Computed values

1. PdPt2Te3 (Cmc21), +1% biaxial strain in the (001) plane: GGA-PBE volume 22.6 Å³ per atom
2. ordered MnHf0.5Ti0.5O3 (R3, #146), -1% equibiaxial strain in (0001): LDA volume 10.5 Å³ per atom
3. Co6MoTa (P4/mmm, #123): GGA-PBEsol volume 11.4 Å³ per atom
4. ordered Mg0.2Zn0.8O (I-4m2, #119): PET-OMat-S+D3(BJ) (machine-learned potential) volume 12.1 Å³ per atom
5. ordered Mg1.5Zn0.5SnO4 (R-3m, #166): PBEsol+D3(BJ) volume 11.2 Å³ per atom
6. GeO6Ti2 (C222, #21): MACE-MPA-0 (machine-learned potential) volume 19.2 Å³ per atom
7. ordered Sn0.5Ge0.5 (C2/m, #12): GGA-PBE volume 23.8 Å³ per atom
8. AlFeMnSb (P21, #4), uniaxial [001] strain of +3%: SevenNet-0 (machine-learned potential) volume 14.8 Å³ per atom
9. ordered Ge0.5Si0.5O2 (P321, #150), -2.4% equibiaxial strain in (0001): r²SCAN volume 16.0 Å³ per atom
10. M'-type LuO4Ta, +3% equibiaxial strain in (001): PET-OMat-S (machine-learned potential) (remark: doubtful: this method may have relaxed the cell to another structure than the given one) volume 13.0 Å³ per atom; vs measured: unstrained LuO4Ta (P2/c): volume 11.92 Å³/atom (diffraction)
11. Hg3AsBi (Cmme): AM05 (remark: doubtful: it relaxed to a cell whose proportions differ from the given one's by over 8%) volume 25.9 Å³ per atom
12. CdZnO2 (P3m1): WC volume 13.9 Å³ per atom
13. ordered W0.5Mo0.5Se1.5Te0.5 (P3m1, #156): PET-OMat-S+D3(BJ) (machine-learned potential) volume 20.9 Å³ per atom
14. BaSrZr2O6 (Fm-3m), +0.8% biaxial strain in the (111) plane: GGA-PBEsol volume 14.6 Å³ per atom
15. Al2AsSb (P-4m2): r²SCAN volume 26.0 Å³ per atom
16. antiperovskite CInLa3: GGA-PBE volume 28.8 Å³ per atom
17. BeCd2HgTe4 (Pmm2): WC volume 30.7 Å³ per atom
18. GaPTa (P-62m, #189): GGA-PBE volume 15.9 Å³ per atom
19. Al4CoIr (Cmmm, #65): GGA-PBEsol volume 15.8 Å³ per atom
20. Rh6PbGe (P-6m2): GGA-PBE volume 15.3 Å³ per atom
21. ReSe4W (P-6m2, #187), P = 6 GPa: r2SCAN+rVV10 volume 18.7 Å³ per atom
22. ordered SnS0.2Te0.8 (I4/mmm, #139): GGA-PBE volume 31.4 Å³ per atom
23. C4Hf5Mo (P-3m1, #164), P = 4 GPa: PET-OMat-S (machine-learned potential) volume 14.4 Å³ per atom
24. Ge2P4Si (P21/m, #11): GGA-PBE volume 23.3 Å³ per atom